In the lab, HfZn2 (Fd-3m) shows a = 7.32 Å (experimental value quoted from Drašner and Blažina). r²SCAN predicts that C15 HfZn2 has a lattice parameter a of 7.287 angstrom.